DFT results

Formula & Symmetry & Case & Method & Result & measured \\
\hline
Sc5AsS4 & Immm & - & DFT-r2SCAN & mean atomic volume 18.3 Å3/atom & - \\
Nb$_{8}$InC$_{4}$ & No. 12 & - & DFT-r2SCAN & mean atomic volume 14.6 Å3/atom & - \\
CrB-type ZrSi (111) surface & - & - & DFT-r2SCAN & surface energy σ 1.60 J/m^2 & - \\
Ba$_{2}$ZnTeO$_{6}$ & No. 166 & - & HSEsol & calculated smallest direct band-gap energy E$_{g}$,dir 4.23 eV; ρ 6.85 g/cc; energy above the convex hull of competing phases 8 meV per atom & - \\
BaPb$_{2}$Bi$_{2}$ & No. 166 & - & r²SCAN+rVV10 & net spin moment 0.00 μB/atom & - \\
Li$_{2}$EuSiTe$_{4}$ & No. 121 & - & DFT-r2SCAN & highest magnetic moment on any atom 6.97 μB; saturation magnetization 0.00 T; E(lowest non-FM order) − E(FM) -3 meV per magnetic atom & - \\
MgZn$_{3}$S$_{4}$ & No. 215 & - & DFT-HSE06 & calculated smallest direct band-gap energy E$_{g}$,dir 3.63 eV & Zn0.75Mg0.25S (alloy, P63mc): band gap = 3.95 eV (film, 300 K, optical transmission) \\
HgBeS$_{2}$ (110) surface & No. 122 & - & DFT-r2SCAN & surface energy σ 0.41 J/m^2 & - \\
GaAl$_{3}$P$_{4}$ & No. 215 & start: r²SCAN, carriers: electrons & G0W0@r²SCAN & electron effective mass m* from single-shot GW along the axis of smallest mass 0.43 m_0; m$_{e}$* (G0W0, heaviest direction) 0.43 m_0; assured electron DOS mass m$_{de}$ from one-shot GW 1.05 m_0; electron complexity factor (G0W0) 3.8; assured G₀W₀ conduction-band complexity factor 3.8 & - \\
Sc$_{5}$ZrN$_{4}$ & No. 12 & - & DFT-r2SCAN & ρ(300 K) for 8 nm × 8 nm wire (r2SCAN, SOC-corrected where applicable) 30.5 micro-ohm cm; Drude relaxation time at 300 K (r2SCAN, with any spin-orbit correction) 19.4 fs; electrical resistivity due to phonon scattering at 77 K in the Ziman approximation, using r2SCAN with any correction for spin-orbit interaction 1.76 micro-ohm cm; bare plasma frequency from the r2SCAN functional, after any correction for spin-orbit effects 2.68 eV; relative temperature coefficient of the electron-phonon resistivity, d(ln ρ)/dT, at 300 K 0.470 % per K; ratio of worst-direction to best-direction resistivity in r2SCAN, after any SOC correction 3.98 & - \\
Ag$_{4}$TeSe$_{2}$ & No. 1 & - & DFT-r2SCAN & bulk elastic modulus 40 GPa & - \\
Ba3(PO4)2 & R-3m & - & DFT-r2SCAN & ρ 5.22 g/cc; energy above the convex hull of competing phases -144 meV per atom; E$_{coh}$ 5.89 eV/atom & density = 5.25 g/cm³ \\
In$_{8}$Sb$_{7}$As (110) surface & No. 216 & - & DFT-r2SCAN & surface energy σ 0.45 J/m^2 & - \\
La$_{2}$PoI$_{2}$ & No. 164 & - & rev-vdW-DF2 & E$_{f}$ -1.36 eV/atom & - \\
Ti3V2Ge3 & P63/mcm & - & DFT-r2SCAN & net spin moment 0.00 μB/atom & - \\
Zr$_{4}$SiC$_{2}$ (10$\bar{1}$1) surface & No. 194 & - & DFT-r2SCAN & electron work function 3.23 eV & - \\